| compound | space group | lab value | theory | result |
|---|---|---|---|---|
| Cu2CdO4 | I41/a | - | DFT-r2SCAN | splitting between the lowest and next conduction bands at the conduction band minimum 1.05 eV; minimum splitting between the top two valence bands near the VBM 0.23 eV; mh* along the lightest direction 2.27 m_e; maximum eigenvalue of the hole effective-mass tensor 4.93 m_e; depth of the highest opposite-spin valence state below the valence band maximum 0.00 eV; vertical energy spacing from the valence band edge to the next band below 0.36 eV |
| 1T-chromium diselenide | - | - | r2SCAN+rVV10 | net spin moment 0.8 μB/atom |
| HfPtZn2 | No. 63 | - | DFT-r2SCAN | surface energy γ of the lowest-energy face in its most stable termination 1.21 J/m² |
| wolframite-type scandium orthoniobate (010) surface | - | - | DFT-r2SCAN | surface energy σ 1.0 J/m² |
| LuMoO4 | No. 15 | - | r2SCAN+U (on a learned potential's structures, which DFT didn't relax again where its forces were small, with any size correction from that potential's own relaxations) | lowest energy barrier for long-range migration of interstitial H 0.404 eV |
| La3Ag4Al4 | Immm | - | DFT-r2SCAN | G 24 GPa; Young's modulus 64 GPa |
| Zr2NbC2 (010) surface | No. 12 | - | DFT-r2SCAN | r2SCAN-calculated hydrogen adsorption energy ΔE_H -1.11 eV; E_ads of OH (r2SCAN) -2.575 eV; r2SCAN adsorption energy of H relative to that of OH 1.47 eV |
| Zn3TeS2 | No. 9 | - | DD-r2SCANH with spin-orbit coupling | DD-r2SCANH minimum direct gap minus fundamental gap 0.00 eV |
| Ge2Sb2Te4S | No. 164 | - | HSE06+D3 | calculated energy gap 0.2 eV |
| Fe4Si (121) surface | No. 87 | - | DFT-r2SCAN | surface energy σ 2.1 J/m² |
| Sr3Sn5 | No. 63 | volume 30.90 Å³/atom (diffraction) | DFT-r2SCAN | volume per atom 32 Å³/atom |
| Ba5Pd2 | No. 15 | - | DFT-r2SCAN | density 4.97 g/cm3; energy relative to competing phases 32 meV atom⁻¹; E_coh 2.99 eV/atom; total density of states (TDOS) at EF 0.64 per eV per atom |
| Pd21Pb2P6 | No. 225 | - | DFT-r2SCAN | volume per atom 15 Å³/atom |
| Zr2RuGa3 | No. 194 | - | DFT-r2SCAN | volume per atom 17 Å³/atom |
| Y2Co2Zn | Immm | - | DFT-r2SCAN | average energy of a set of vacancies 1.46 eV |
| NaAcS2 (0001) surface | No. 166 | - | DFT-r2SCAN | IP 4.3 eV |